Computed values

wurtzite AlP, +3% uniaxial strain along [1-100], other dimensions held
functional: HSE06@PBE
calculated energy gap: 2.5 eV
experiment: unstrained AlP (F-43m): band gap = 2.45 eV (300 K, indirect absorption edge)

Ge2N2O in Cmc21, at 4 GPa
functional: PBEsol
calculated energy gap: 3.0 eV

ordered W0.5Mo0.5Te2 in P-6m2, at 4.5 GPa
functional: B3LYP
calculated energy gap: 1.4 eV

NaLiNb2O6 in R3
functional: LDA
calculated energy gap: 2.9 eV

Cd2HgF6 in P-3m1
functional: GW (G0W0@PBE)
calculated energy gap: 4.0 eV

B1 InAs, +0.8% uniaxial strain along [110]
functional: WC
calculated energy gap: 0.0 eV
experiment: unstrained InAs (zinc blende, F-43m): band gap = 0.42 eV

In3Ag5O4 in Cm, at 10 GPa
functional: PBEsol0
calculated energy gap: 0.0 eV

MgGeSn4O6 in P4mm, at 3 GPa
functional: HSE06@PBE
calculated energy gap: 0.7 eV

Ba2ZrTiO6 in P4/mmm, at 8 GPa
functional: LAK
calculated energy gap: 2.9 eV
experiment: Ba2ZrTiO6 (alloy, Pm-3m) at ambient pressure: band gap = 3.3 eV (diffuse reflectance)

ordered WSe1.75Te0.25 in P3m1, +1.5% biaxial strain in the (0001) plane
functional: rev-vdW-DF2
calculated energy gap: 0.6 eV

PbSnO3 in P4mm, on the lattice of PbTiO3
functional: GW (G0W0@PBE)
calculated energy gap: 3.6 eV
experiment: unstrained PbSnO3 (Fd-3m): band gap = 2.8 eV (powder, UV-vis diffuse reflectance)

MgO, -1.6% uniaxial strain along [111]
functional: PBE0@PBE
calculated energy gap: 7.6 eV
experiment: unstrained MgO (Fm-3m): band gap = 7.6 eV